crystal & space group & case & functional & remark & result & observed \\
\hline
M'-gadolinium orthotantalate & - & - & HSE06 hybrid DFT & - & calculated widest gap near the Fermi level 5.613 eV; calculated gap between filled and empty levels 5.613 eV; largest spin moment on one atom 6.843 μB & - \\
Cs4SrSn3Se9 & #146 & - & r2SCAN meta-GGA & - & calculated widest gap near the Fermi level 2.118 eV; calculated gap between filled and empty levels 2.118 eV & - \\
zero-dimensional perovskite tetracesium lead hexabromide & #167 & - & r2SCANh & - & calculated widest gap near the Fermi level 4.853 eV; calculated gap between filled and empty levels 4.853 eV & optical gap 3.9 eV (Pb2+ A-band transition energy) \\
Zn2SiO4-V & Imma & Cu substituting for Zn (site 2 of 3), 1 in 8 & r2SCAN meta-GGA & doubtful & calculated widest gap near the Fermi level 1.383 eV & undoped Zn2SiO4 (willemite, R-3): band gap 5.4 eV \\
Zr2N2O & #71 & substitutional vanadium impurity at the Zr site, 10% V-doped, at a (100) biaxial strain of +3% (ordered structure's axes) & HSE06 hybrid DFT & doubtful & calculated widest gap near the Fermi level 2.559 eV & - \\
disilver hydrogen phosphate & #151 & substitutional Pb impurity at the Ag site (5-fold site), 1 of 6 replaced & r2SCAN+rVV10 & - & calculated widest gap near the Fermi level 1.373 eV; calculated gap between filled and empty levels 0.000 eV & - \\
K2CrOF5 & #15 & - & HSE06 hybrid DFT & - & calculated widest gap near the Fermi level 3.954 eV; calculated gap between filled and empty levels 3.954 eV; largest spin moment on one atom 1.041 μB & - \\
Ag6SiSO8 & #141 & - & DFT (PBEsol) & - & calculated widest gap near the Fermi level 0.913 eV; calculated gap between filled and empty levels 0.132 eV & - \\